Computed values

* BaSi2 in P4332, at 3 GPa: DFT-PBEsol volume 23.7 Å3/atom [observed: BaSi2 (P-3m1) at ambient pressure: volume = 25.20 Å³/atom (diffraction)]
* BaZnPb2 in #139, +1% uniaxial strain along [110]: DFT-PBEsol volume 28.7 Å3/atom
* Cu3PSe4 in Pmn21, -1% biaxial strain in the (001) plane: PET-OMat-S (machine-learned potential) volume 20.7 Å3/atom [observed: unstrained Cu3PSe4 (Pmn21): volume = 20.45 Å³/atom (diffraction)]
* RuCoIr6 in P4/mmm, at 10 GPa: MACE-MPA-0 (machine-learned potential) volume 13.7 Å3/atom
* In7Sn5 in #25: PET-MAD-S 1.6 (machine-learned potential) (remark: doubtful: it relaxed to a cell whose proportions differ from the given one's by over 8%) volume 26.5 Å3/atom
* copper molybdate (CuMoO4) in #15: PET-OMat-S (machine-learned potential) volume 12.3 Å3/atom [observed: CuMoO4 (P-1): volume = 12.68 Å³/atom (diffraction)]
* Mg2Hg2S3Te in #160: DFT-HSE06 volume 26.8 Å3/atom
* VMo2NbO8 in P2/m: DFT-PBEsol volume 10.7 Å3/atom
* C11H24Cl6Ga2Te2 in P-1: r2SCAN+D3(BJ) volume 13.0 Å3/atom
* AgCu7 in #225: vdW-DF volume 13.4 Å3/atom
* CrGa in #141: SevenNet-l3i5 (machine-learned potential) (remark: not the ground state) volume 13.7 Å3/atom [observed: CrGa (R-3m): volume = 13.78 Å³/atom (diffraction)]
* CsBe4As3 in P4/mmm, +1.5% uniaxial strain along [001]: DFT-HSE06 volume 18.9 Å3/atom
* NbCoCu4 in #216, -3% biaxial strain in the (001) plane: DFT-HSE06 volume 12.0 Å3/atom
* PdSe2Br6 in #2: rVV10 volume 30.6 Å3/atom
* Sn5SSe5Te4 in #156, +2% biaxial strain in the (0001) plane: r2SCAN+D3(BJ) volume 28.8 Å3/atom
* In2Al4As3P3 in #156, +0.75% biaxial strain in the (0001) plane: DFT-PBEsol volume 23.5 Å3/atom